Q: What does DFT-PBEsol give for a CoAg(110) slab (space group P4/nmm) (7.7 Å film)?
A: The vacuum work function is 4.56 eV.

Q: What does DFT (LDA) give for an ordered Mg0.5Zn0.5O(010) slab (space group Cm) (4.9 Å film)?
A: The calculated band gap is 2.28 eV.
Measurements on Mg0.5Zn0.5O (alloy, P63mc) find a band gap of 4.5 eV (film).

Task: estimate the r²SCANh result for the V_O^× defect (next to 3 W) in ordered W0.5Mo0.5O2 (space group P-6m2) (24-atom cell).
Answer: calculated max. energy gap near EF 0.564 eV and calculated E_gap (HOMO-LUMO) 0.564 eV

Q: What does PET-OMat-S (machine-learned potential) give for the (100) surface of VO2(R) (6.9 Å film)?
A: The γ_surf is 1.04 J/m².

Task: estimate the DFT-r2SCAN result for the W_Mo defect (site 2 of 2) in MoN (space group P63/mmc) (25% W).
Answer: average DOS within approximately ±0.4 eV of the Fermi level 0.371 states/eV per atom

Q: What does SCAN give for the N_i^× defect in HfN (space group P63/mmc) (36-atom cell)?
A: The average DOS within approximately ±0.4 eV of the Fermi level is 0.210 states/eV per atom.

Task: estimate the DFT-PBEsol result for ordered Sn0.25Si0.75 (space group Fmm2).
Answer: V/N 24.5 Å3/atom

Q: What does DFT (LDA) give for a two-dimensional crystal of TaSn2S5Se (space group Cm) (1 layer) (remark: doubtful: it includes the strain energy of another functional's geometry)?
A: The heat of formation is -0.62 eV per atom.

Q: What does DFT-PBE give for Cd2Zn3S4Se (space group R3m)?
A: The heat of formation is -0.69 eV per atom.

Q: What does PBE0@PBE give for β-cristobalite SiO2 (space group I-42d)?
A: The calculated band gap is 8.31 eV.
As measured, SiO2 (hexagonal, P3121) has a band gap of 8.9 eV (direct).

Q: What does r²SCAN+D3(BJ)-ATM give for a neutral O interstitial in C54 TiGe2 (space group Fddd) (36-atom cell, Ge-rich) (remark: doubtful: it includes the strain energy of another functional's geometry)?
A: The defect formation enthalpy ΔHf is -0.88 eV.

Task: estimate the DFT-PBEsol result for the Sb_S defect in pyrite-type CdS2 (1 in 16) (remark: doubtful).
Answer: net magnetic moment of the simulation cell (spin only) 0.369 μ_B and largest atomic spin magnetic moment 0.060 μ_B